tetragonal Li5AgSb2O8 (P-4) / DFT-HSE06 / frequency of the highest optical mode at Γ in the computed cell: 754.7 1/cm
tetragonal CdSiP2 (I-42d), -0.5% isotropic strain within the (001) plane / DFT-HSE06 / calculated electronic band gap: 2.1 eV [lab value: unstrained CdSiP2 (I-42d): band gap = 2.2 eV]
CoPd3 (Pm-3m) / r²SCAN+rVV10 / magnetic moment: 0.8 μ_B/atom [lab value: CoPd3 (alloy, Fm-3m): saturation moment per atom = 0.85 μB (magnetic induction)]
hexagonal Ti3GaN2 (P63/mmc) / DFT-PBEsol / density of states within about 0.4 eV of the Fermi energy: 0.475 states/eV per atom / Voigt–Reuss–Hill shear modulus: 131.0 GPa / polycrystalline Young's modulus (Hill): 321.3 GPa / c11: 364.5 GPa / c12: 89.51 GPa / c13: 129.4 GPa
monoclinic BiSc3Se6 (Pm) / DFT (LDA) / me*: 0.75 m_0
LaPt2CuSi2 (P-3m1) / AM05 (remark: doubtful: it includes the strain energy of another functional's geometry) / formation enthalpy: -0.9 eV/atom
rhombohedral Ga7N3As4 (R3) / DFT-r2SCAN (remark: doubtful) / hole conductivity effective mass (directional harmonic mean): 0.925 m_0
trigonal HfV3Si2C2 (P3m1) / DFT-PBEsol / c33: 334.3 GPa / c44: 185.8 GPa / Poisson's ratio (Voigt–Reuss–Hill average): 0.266 / aggregate compressional wave velocity VP: 7.056 km/s / transverse wave speed cT in a polycrystalline solid: 3.984 km/s / Debye temperature (elastic): 576.3 K
HfMoTi2N4 (Pmmm) / BLYP / density of states within about 0.2 eV of the Fermi energy: 0.474 states/eV per atom
monoclinic Ca2La4CoNi3 (Cm), +1% isotropic strain within the (001) plane / DFT-HSE06 / cell volume per atom: 27 A^3/atom
RuN2 (Pnnm) / TM / formation enthalpy: 0.3 eV/atom
orthorhombic Cu2MnSiSe4 (Fmm2) / OFR2 (remark: doubtful: it includes the strain energy of another functional's geometry) / formation enthalpy: -0.4 eV/atom
cubic TiRhAs (F-43m) / PET-OMAD-S (machine-learned potential) (remark: without LO-TO splitting) / highest phonon wavenumber at q = 0 (without LO–TO splitting): 245 1/cm
rhombohedral SrGeS2 (R-3m) / GW (G₀W₀@PBE) / calculated direct gap Eg,dir: 2.308 eV
rhombohedral Ba2AgSb (R3m) / DFT-PBEsol / lowest optical phonon frequency at Γ (imaginary shown as negative): 50.68 1/cm
ScAl3Ir4 (Im-3m) / DFT-PBEsol / incompressibility: 229 GPa
monoclinic In2B2As3Sb (Cm) / OFR2 / density of states within about 0.4 eV of the Fermi energy: 0.163 states/eV per atom
anatase-type SnO2 / MS-PBEl / formation enthalpy: -1.6 eV/atom [lab value: SnO2 (P42/mnm): formation enthalpy = -1.995 eV/atom (298 K)]
rhombohedral CuGePSe (R3m) / DFT-PBEsol / cell volume per atom: 20 A^3/atom
tetragonal ordered Ba0.5Sr0.5Te (P4/mmm), under 3 GPa pressure / DFT-HSE06 / calculated electronic band gap: 2.2 eV
BSi2As (I-42d), +1% biaxial strain in the (100) plane, other dimensions held / r²SCAN+SOC / calculated electronic band gap: 0.3 eV
orthorhombic PbSiO4 (C2221) / DFT-r2SCAN / formation enthalpy: -1.8 eV/atom
CaMgSi (P63mc) / optB88-vdW (remark: doubtful: it includes the strain energy of another functional's geometry) / formation enthalpy: -0.4 eV/atom
monoclinic AlBiO2 (C2/m) / SCAN+rVV10 (remark: doubtful: it includes the strain energy of another functional's geometry) / formation enthalpy: -2.1 eV/atom